{"compound": "TaRuIrCo", "space_group": "Pmmm", "method": "GGA-PBEsol", "remark": "without LO-TO splitting", "top zone-centre optical mode [cm^-1]": 215}
{"compound": "Hf3ZrS5Se3", "space_group": "Cm", "system": "+1% biaxial strain in the (100) plane", "method": "r2SCAN+D3(BJ)", "maximum first-shell bond length around zirconium [Å]": 2.693, "out-of-plane strain ε⊥ for the (100) orientation [%]": -0.426}
{"compound": "CdSiO3", "space_group": "Pmn21", "system": "at 2 GPa", "method": "GGA-PBEsol", "theoretical Eg [eV]": 1.6, "experiment": "CdSiO3 (P21/c) at ambient pressure: band gap = 5.1 eV (powder, 10 K, synchrotron UV-VUV luminescence excitation edge)"}
{"compound": "LaGaBi2O6", "space_group": "R3", "method": "r2SCAN+rVV10", "remark": "doubtful", "hole effective mass (harmonic mean over directions) [m₀]": 1.243}
{"compound": "CuTe", "space_group": "F-43m", "method": "SevenNet-l3i5 (machine-learned potential)", "volume [Å3/atom]": 25, "experiment": "CuTe (Pmmn): volume = 22.45 Å³/atom (diffraction)"}
{"compound": "YNbO4", "space_group": "Imm2", "method": "SevenNet-0 (machine-learned potential)", "volume [Å3/atom]": 23, "experiment": "YNbO4 (C2/c): volume = 12.36 Å³/atom (diffraction)"}
{"compound": "ScInGa2O6", "space_group": "P3m1", "system": "+1% biaxial strain in the (0001) plane, other dimensions held", "method": "r2SCAN0", "theoretical Eg [eV]": 4.6}
{"compound": "SnSi4C5", "space_group": "I-4", "method": "PET-OMat-S (machine-learned potential)", "GH [GPa]": 154.9, "Hill Young's modulus EH [GPa]": 363.8, "stiffness matrix element C11 [GPa]": 361.7, "stiffness matrix element C12 [GPa]": 80.24, "stiffness matrix element C13 [GPa]": 114.2, "stiffness matrix element C33 [GPa]": 335.5}
{"compound": "WMo3S8", "space_group": "Pmm2", "system": "+2% biaxial strain in the (010) plane", "method": "HSE06@PBE", "theoretical Eg [eV]": 1.1}
{"compound": "10H-ZnS", "space_group": "P63mc", "system": "+1.6% biaxial strain in the (0001) plane, other dimensions held", "method": "Stillinger-Weber (force field)", "energy difference ΔE with respect to the unstrained lattice [meV/atom]": 4.928, "avg. in-plane stress (+ = tension) [GPa]": 2.401}
{"compound": "Nd2Co7C3", "space_group": "P6/mmm", "method": "GGA-PBE", "lattice parameter a [Å]": 5.061, "unit-cell parameter c [Å]": 12.55}
{"compound": "PtAgCu2", "space_group": "Pmm2", "method": "EAM (force field)", "lowest zone-center optical phonon frequency (negative if imaginary) [cm^-1]": 60.12}
{"compound": "cubic Laves phase LuAl2", "space_group": "Fd-3m", "system": "on the lattice of ScAl2", "method": "r²SCAN", "compression modulus [GPa]": 114}
{"compound": "ErNb", "space_group": "P-6m2", "method": "GGA-PBEsol", "average DOS within approximately ±0.2 eV of the Fermi level [states/eV per atom]": 3.857, "Fermi-surface average of vF [10⁵ m/s]": 1.163, "DOS spin polarization near EF [%]": -65.70, "maximum site-projected spin moment [Bohr magnetons]": 2.494}
{"compound": "VZn3", "space_group": "Pm-3m", "method": "rSCAN", "average DOS within approximately ±0.2 eV of the Fermi level [states/eV per atom]": 0.487, "Fermi-surface average of vF [10⁵ m/s]": 3.720}
{"compound": "In5GaAlN7", "space_group": "R3m", "method": "GGA-PBE", "remark": "without LO-TO splitting", "top zone-centre optical mode [cm^-1]": 733}
{"compound": "Pb3BrI5", "space_group": "P3m1", "method": "rVV10", "compression modulus [GPa]": 17}
{"compound": "ScNi2", "space_group": "Fd-3m", "method": "LDA", "lowest zone-center optical phonon frequency (negative if imaginary) [cm^-1]": 112.9}
{"compound": "ilmenite-type MgSnO3", "space_group": "R-3", "method": "LDA", "GH [GPa]": 85.58, "Hill Young's modulus EH [GPa]": 217.3, "stiffness matrix element C11 [GPa]": 307.4, "stiffness matrix element C12 [GPa]": 124.1, "stiffness matrix element C13 [GPa]": 82.92}
{"compound": "MnAl3BC2", "space_group": "P63/mmc", "method": "GGA-PBE", "magnetic moment [μ_B/atom]": 0.4}
{"compound": "PbBiFeTiO6", "space_group": "Imm2", "system": "-1% biaxial strain in the (100) plane", "method": "GGA-PBEsol", "electron band mass [m₀]": 1.48}
{"compound": "Co3Sn2", "space_group": "R-3m", "system": "+4.5% biaxial strain in the (0001) plane", "method": "GGA-PBEsol", "out-of-plane strain ε⊥ for the (0001) orientation [%]": -2.633}
{"compound": "TaW3S4Se4", "space_group": "P3m1", "method": "PBE+D3(BJ)", "enthalpy of formation [eV per atom]": -0.8}
{"compound": "YNbSi4", "space_group": "I4/mmm", "method": "GGA-PBE", "theoretical Eg [eV]": 0.0}
{"compound": "Cd2SSe", "space_group": "P-4m2", "method": "PBE0@PBE", "theoretical Eg [eV]": 2.4}
{"compound": "Sc4GaN5", "space_group": "R-3m", "method": "PET-OMAD-S (machine-learned potential)", "stiffness matrix element C44 [GPa]": 98.89, "VRH Poisson's ratio": 0.242, "isotropic aggregate VP [km s⁻¹]": 8.477, "transverse acoustic velocity vT in polycrystalline form [km s⁻¹]": 4.943, "θD from the mean sound velocity [K]": 738.9}
{"compound": "NbWZr2Se8", "space_group": "P3m1", "system": "at 6 GPa", "method": "r²SCAN", "average DOS within approximately ±0.4 eV of the Fermi level [states/eV per atom]": 0.346}
{"compound": "AuCl", "system": "sheet, -0.5% biaxial strain in its plane", "method": "GGA-PBE", "ionization energy [eV]": 5.8}
{"compound": "HfNb5Ti4Si6", "space_group": "Amm2", "method": "GGA-PBE", "calculated density [g/cc]": 6.532, "average nearest-neighbor distance [Å]": 2.603, "lattice parameter a [Å]": 5.142, "lattice parameter b [Å]": 13.40, "unit-cell parameter c [Å]": 7.400, "mean bond length between the Nb site and its 15 nearest neighbours [Å]": 3.026}
{"compound": "WIr3O8", "space_group": "C2/m", "system": "-1.5% biaxial strain in the (100) plane", "method": "GGA-PBEsol", "average DOS within approximately ±0.4 eV of the Fermi level [states/eV per atom]": 0.410}
{"compound": "In2SeS", "space_group": "P-6m2", "method": "PET-OMat-S+D3(BJ) (machine-learned potential)", "compression modulus [GPa]": 31}
{"compound": "SnTe", "space_group": "P63/mmc", "method": "rev-vdW-DF2", "volume [Å3/atom]": 40, "experiment": "SnTe (Fm-3m): volume = 31.55 Å³/atom (diffraction)"}